[vdW-DF2] B3Ca4GdO10 (space group Cm): μ_spin(Gd) = 6.79 Bohr magnetons
[HSE06+D3] GdNi (space group Cmcm): μ_spin(Gd) = 7.12 Bohr magnetons, μ_spin(Ni) = 0.13 Bohr magnetons [lab value: ordered moment = 0.12 μB (for Ni, roughly, spin and orbital parts together, opposite to the Gd moments, at 25 K, by x-ray magnetic circular dichroism, on a polycrystal)]
[optB86b-vdW] hcp Gd: μ_spin(Gd) = 7.22 Bohr magnetons [lab value: ordered moment = 6.44 μB (single crystal, for Gd, local 4f moment by spin density integration, below saturation at unstated measurement temperature, excludes conduction electron polarization, polarized neutron diffraction)]